| crystal | space group | case | method | remark | result | lab value |
|---|---|---|---|---|---|---|
| Pb2MnSr | I4/mmm, #139 | - | SCAN | not the ground state | magnetization M 1.04 μ_B/atom | - |
| TiNb2O6 | P-3m1, #164 | - | rSCAN | - | magnetization M 0.07 μ_B/atom | - |
| LuLaO3 | P3m1, #156 | - | PBE | - | ρ 8.209 g cm⁻³; lattice parameter along the a axis 3.754 Å; lattice constant c 5.999 Å; average Lu-site bond length (4 nearest neighbors) 2.172 Å | - |
| GeZr3O8 | Pmmm, #47 | - | PBEsol | doubtful | orientationally averaged effective hole mass (harmonic average) 1.022 m_e | - |
| Mo2AlKO8 | P-3m1, #164 | -2.4% biaxial strain parallel to (0001) | HSE06@PBE | - | calculated band gap E_g 5.68 eV | - |
| Sn3C2Ge | I-4m2, #119 | - | PBEsol | doubtful | N(E) within ~0.2 eV of E_F 0.113 states/eV per atom | - |
| NiPt2IrSi4 | Pm, #6 | +1.5% biaxial strain in (100), no Poisson relaxation | MACE-MPA-0 (machine-learned potential) | - | strain energy per atom 7.677 meV per atom; average in-plane stress (σ_xx + σ_yy)/2 (tensile > 0) 5.474 GPa | - |
| Al2LuLaO6 | P-3m1, #164 | - | revTPSS | - | heat of formation -3.17 eV atom⁻¹ | - |
| NbBiCa2O6 | P4/mmm, #123 | - | SevenNet-l3i5 (machine-learned potential) | - | heat of formation -2.06 eV atom⁻¹ | - |
| VZrSiN | R3m, #160 | - | LDA | - | cell volume per atom 12.9 Å^3/atom | - |
| rock-salt SrTe | Fm-3m | +3% biaxial strain in the (001) plane, other dimensions held | GW (G₀W₀@PBE) | - | calculated direct band gap 3.757 eV | unstrained SrTe (Fm-3m): smallest direct gap = 3.6 eV (optical spectroscopy) |
| B8 FeO | - | uniaxially strained by +4.5% along [11-20] | r2SCAN | - | N(E) within ~0.2 eV of E_F 0.676 states/eV per atom; mean magnitude of the group velocity on the Fermi surface 2.128 10⁵ m/s; largest atomic spin magnetic moment 3.517 μB | FeO (Fm-3m): ordered moment = 4.03 μB (for Fe, for the composition Fe₀.₉₉O, at 8 K, by neutron diffraction, on a powder) |
| BaNi2As2 | C2/m | - | WC | - | N(E) within ~0.2 eV of E_F 0.692 states/eV per atom | - |
| Zn2Ni2PAs | P4mm, #99 | - | SevenNet-l3i5 (machine-learned potential) | - | lowest zone-center optical phonon frequency (negative if imaginary) -118.0 cm⁻¹ | - |
| body-centered cubic Ta | - | - | LDA | - | cell volume per atom 17.1 Å^3/atom | volume = 18.01 Å³/atom (diffraction) |
| rock-salt ZrC | - | - | PBEsol | - | ρ 6.738 g cm⁻³; average nearest-neighbor distance 2.334 Å; lattice parameter along the a axis 4.669 Å; average Zr-site bond length (6 nearest neighbors) 2.334 Å | density = 6.51 g/cm³ (cubic, NaCl-type, X-ray density), a = 4.698 Å (polycrystal, X-ray diffraction) |
| GeSi2N4 | P21/m | -1% biaxial strain in the (010) plane | GFN1-xTB (tight binding) | - | calculated band gap E_g 3.94 eV | - |
| SnSi4C5 | P3m1, #156 | -3.6% biaxial strain parallel to (0001) | PBE | - | lowest zone-center optical phonon frequency (negative if imaginary) 99.54 cm⁻¹ | - |
| HfTiTa2Si8 | Pm | -3.6% biaxial strain in the (001) plane, other dimensions held | r2SCAN | - | average nearest-neighbor distance 2.439 Å; shortest bond length from Ti to its first coordination sphere 2.481 Å; longest Ti–X distance (X = first-shell neighbor) 2.796 Å | - |
| Ge3CO8 | C2 | on the lattice of Si3CO8 | MACE-MPA-0 (machine-learned potential) | - | Hill-averaged shear modulus G_H 29.14 GPa; VRH Young's modulus 71.47 GPa | - |
| CoFeSi4 | Fd-3m, #227 | - | WC | - | N(E) within ~0.4 eV of E_F 0.571 states/eV per atom | - |
| Al2PAs | P-4m2, #115 | - | PET-MAD-S 1.6 (machine-learned potential) | - | cell volume per atom 21.7 Å^3/atom | - |
| Nb2VTaS8 | - | 2D sheet, isotropic in-plane strain of +1.2% | WC | - | N(E) within ~0.2 eV of E_F 0.560 states/eV per atom; largest atomic spin magnetic moment 1.236 μB | - |
| Cu5FeSe6 | P3m1 | -3% biaxial strain in the (0001) plane | PBEsol | - | magnetization M 0.00 μ_B/atom | - |
| AgLiF4 | P21/c, #14 | uniaxial ε_[100] = +4.5%, ε_⊥ = 0 | PBEsol | doubtful | electron effective mass 3.77 m_e | - |
| Co12Zr2As7 | P-6, #174 | - | PBE | - | largest atomic spin magnetic moment 1.010 μB | - |
| PdPtNi2 | P4mm | - | MACE-MPA-0 (machine-learned potential) | without LO-TO splitting | highest-frequency Γ mode without LO–TO splitting 240 cm⁻¹ | - |
| AlTlSb2 | P-4m2, #115 | - | PBE | - | lowest zone-center optical phonon frequency (negative if imaginary) 35.42 cm⁻¹ | - |
| Nb2CAs MAX phase | - | - | PBEsol | - | lowest zone-center optical phonon frequency (negative if imaginary) 114.9 cm⁻¹ | - |
| TiZrH2 | Pmmm, #47 | - | r2SCAN | - | calculated band gap E_g 0.00 eV | - |
| Ru | - | - | RPBE | - | cell volume per atom 13.9 Å^3/atom | volume = 13.55 Å³/atom (diffraction) |
| Cd4Zn2SeS5 | P3m1 | - | PBEsol | - | lowest zone-center optical phonon frequency (negative if imaginary) 23.95 cm⁻¹ | - |